Computed values

C₁₈H₁₀Cl₂O₂S₂ (space group P-1), at a pressure of 2 GPa by r2SCANh → calculated minimum direct band gap 1.911 eV; vs measured: C18H10Cl2O2S2 (P-1) at ambient pressure: optical gap 2.08 eV (295 K, optical spectroscopy)
copper tantalum fluoride (CuTaF₆) (space group P4₂/mcm), same cell size and shape as NaTaF₆ by HSE → calculated minimum direct band gap 3.905 eV
silver gold zinc oxide (Ag₃AuZn₂O₈) (space group P-1), same cell size and shape as Ag₃AuCd₂O₈ by r²SCAN → calculated minimum direct band gap 1.145 eV
lanthanum gallium tin oxide (La₃Ga₅SnO₁₄) (space group P321), (0001) biaxial strain, ε = -3% by r2SCANh → calculated minimum direct band gap 5.148 eV; vs measured: unstrained La3Ga5SnO14 (P321): band gap 4.6 eV (UV-vis absorption edge)
CO2 (space group P42/mnm) by LDA → calculated minimum direct band gap 7.060 eV
magnesium mercury zinc selenide (Mg₃HgZn₄Se₈) (space group P3m1) by r²SCAN → calculated minimum direct band gap 1.048 eV
barium indium oxide (BaIn₂O₄) (space group P2₁/m), (100) biaxial strain, ε = +1.6% by HSE → calculated minimum direct band gap 3.637 eV; vs measured: unstrained BaIn2O4 (monoclinic, P21/c): band gap 2.8 eV (powder, diffuse reflectance)
cadmium lead selenide (CdPb₄Se₅) (space group I4/mmm), under biaxial strain of +2% in the (110) plane, other dimensions fixed by DD-PBE0 → calculated minimum direct band gap 0.972 eV
Cd₃S₂Se (space group C2/c) by HSE → calculated minimum direct band gap 0.738 eV
germanium(IV) sulfide-II by evGW0@r2SCAN → calculated minimum direct band gap 4.418 eV
Ca₂Si₃O₈ (space group C2/m) by DD-RSH-CAM → calculated minimum direct band gap 8.611 eV
Sc₂Te₃ (scandium(III) telluride) (space group Fmm2) by HSE06+D3(BJ) → calculated minimum direct band gap 1.700 eV
potassium tin hydride (KSnH) (space group P2₁/m) by AM05 → calculated minimum direct band gap 0.475 eV
Al₈PAs₃Sb₄ (space group C2), uniaxial ε_[010] = +1.5%, ε⊥ = 0 by HSE06@PBE → calculated minimum direct band gap 1.929 eV
Al₅Ga₃P₆Sb₂ (space group Cm), same cell size and shape as Al₅Ga₃As₆Sb₂ by GGA-PBEsol → calculated minimum direct band gap 0.172 eV
Ga₂B₄As₃Sb₃ (space group P3m1) by B3PW91 → calculated minimum direct band gap 1.276 eV